Computed values

formula & symmetry & case & functional & remark & result & expt. \\
\hline
Zn$_4$Pd$_5$Li & P4/mmm & - & r2SCAN meta-GGA & - & shear modulus 49 GPa; Young's modulus 130 GPa & - \\
MgBaSiS$_4$ & I222 & - & r2SCAN meta-GGA & - & density 2.89 g/cm³; energy above competing phases 29 meV/atom; cohesive energy 4.47 eV/atom & - \\
Mn$_3$Na$_2$O$_7$ & P$\bar{1}$ & - & r²SCAN+rVV10 & - & density 4.04 g/cm³; energy above competing phases -49 meV/atom; cohesive energy 4.82 eV/atom & - \\
KCsSe & F$\bar{4}$3m & - & r²SCAN+rVV10 & - & volume 44 Å³/atom & - \\
PbCdIrBa$_5$ & Fmmm & - & r2SCAN meta-GGA & - & formation energy -0.4 eV/atom & - \\
MnYLa$_2$O$_6$ & P2$_1$/c & - & r2SCAN meta-GGA & - & volume 14 Å³/atom & - \\
GaCoMn$_3$ & P2$_1$3 & - & r2SCAN meta-GGA & - & density 7.31 g/cm³; cohesive energy 3.60 eV/atom; states at Fermi level 0.34 per eV per atom & - \\
Zr3PdPt2Sn3 & Imm2 & - & DFT (PBE) & - & density 9.49 g/cm³; energy above competing phases 0 meV/atom; cohesive energy 5.71 eV/atom & - \\
NbAg$_3$O$_4$ & P2/c & - & HSE06 hybrid DFT & - & theoretical least direct gap 2.22 eV & - \\
RhSmSe$_3$ & Pnma & - & DFT (PBE) & 4f moments left out & net magnetic moment 0.0 μB/atom & - \\
Zn$_2$Tl$_5$F$_{13}$ & I4/mmm & - & r2SCAN meta-GGA & - & volume 14 Å³/atom & - \\
V$_6$SeS$_{11}$ & Pm & - & r²SCAN+rVV10 & - & volume 18 Å³/atom & - \\
LiAl2RuO6 & R3 & - & r2SCAN meta-GGA & - & net magnetic moment 0.0 μB/atom & - \\
rubidium hydroxide & Cmc2$_1$ & - & r²SCAN+D3 & - & theoretical band gap 4.4 eV & - \\
sulvanite-type copper tantalum selenide & - & - & HSE06 hybrid DFT & - & theoretical least direct gap 3.02 eV & - \\
Nd3Tl5 & Cmcm & - & DFT (PBE) & 4f levels left out & theoretical band gap 0.0 eV & - \\
Li$_7$N$_2$F & R$\bar{3}$m & - & HSE06 hybrid DFT & - & theoretical band gap 1.9 eV & - \\
LiSrP & P63/mmc & - & HSE06 hybrid DFT & - & net magnetic moment 0.0 μB/atom & - \\
(110)-oriented NiY surface & Pm$\bar{3}$m & spin-paired calculation & r2SCAN meta-GGA & - & surface energy 1.2 J/m2 & - \\
V$_2$As & Pmmn & spin-paired calculation & r2SCAN meta-GGA & - & formation energy -0.5 eV/atom & - \\
TaBaO$_2$F$_3$ & P4/nmm & - & Slack's formula on r²SCAN's elastic constants & - & lattice thermal conductivity at 300 K by Slack's formula 8.3 W/(m K) & - \\
gold monobromide & Cmcm & gap: HSE06, wavelength: 589, thickness: 500 & r²SCAN+D4 with independent particles and HSE06's gap, where absorption reaches 1 per μm & by direct transitions alone, 0.65 eV above the indirect gap & photon energy at which absorption reaches 1 per μm 3.33 eV & - \\
V$_2$NaF$_7$ & Imma & - & r²SCAN+U+rVV10 & - & spin polarisation of a current along its best direction 0.0 %; largest altermagnetic splitting 0.00 eV; mean altermagnetic splitting 0.000 eV; lead of the best altermagnetic order over the best other -2.7 meV per magnetic atom & - \\
Mn3Co4 & R-3 & - & r2SCAN meta-GGA & - & net magnetic moment 2.2 μB/atom & - \\
PtCo$_3$ & I4/mmm & - & r2SCAN meta-GGA & - & formation energy -0.1 eV/atom & - \\
N$_2$S$_3$O & Cc & - & r²SCAN+D4 & - & formation energy 0.1 eV/atom & - \\
Bi$_2$Eu$_3$Te$_2$S$_4$ & R$\bar{3}$m & - & r²SCAN+rVV10 & the magnetic order is undecided & largest atomic moment 6.80 μB; magnetisation 0.79 T; size of the spin polarisation at Fermi level 97 %; lead of parallel spins over the best other order 0.0 meV per magnetic atom & - \\
NaCs$_2$P & P6$_3$/mmc & - & r2SCAN meta-GGA & - & density 3.38 g/cm³; energy above competing phases 1 meV/atom; cohesive energy 1.82 eV/atom & - \\
marcasite lithium superoxide & - & - & r²SCANh & - & volume 9 Å³/atom & volume 9.61 Å³/atom (diffraction) \\
GaZnSc$_6$ & Fm$\bar{3}$m & - & r2SCAN meta-GGA & - & density 3.98 g/cm³; energy above competing phases 74 meV/atom; cohesive energy 3.79 eV/atom; states at Fermi level 0.97 per eV per atom & - \\
monoclinic thallium gallium diselenide & C2/c & - & r2SCAN meta-GGA & - & volume 29 Å³/atom & volume 28.00 Å³/atom (diffraction) \\
YCoAl2 & Cmcm & - & derived from the RPA on formation and cohesion (on PBEsol's orbitals) & - & heat of formation per weight by the RPA 0.993 kJ/g & - \\